Computed values

At the SG4 level, TiB in Pnma shows a volume of 10.4 Å³ per atom. Experiment gives it a volume of 10.67 Å³/atom (diffraction). At the PET-OMAD-S (machine-learned potential) level, K4CdAsP in R3m shows a volume of 36.2 Å³ per atom. According to GGA-PBEsol, orthorhombic AlGa₂NP₂ in Imm2, #44 has a volume of 16.5 Å³ per atom. According to PET-OMat-S (machine-learned potential), tetragonal lanthanum ruthenium aluminum boride LaRu₂Al₂B in P4/mmm, #123 has a volume of 16.9 Å³ per atom. In experiments on it, the volume is 16.73 Å³/atom (295 K, diffraction).